First-principles data

| Crystal | Space group | Functional | Result | observed |
|---|---|---|---|---|
| α′-gallium(III) sulfide | Cc, #9 | LAK | enthalpy of formation -0.88 eV atom⁻¹ | formation enthalpy -516 kJ/mol, or -1.07 eV/atom (298 K, thermochemical tables) |
| fct iron platinum | - | r2SCAN+D4 | net spin moment 1.77 Bohr magnetons per atom | net moment 1.7 μB/atom |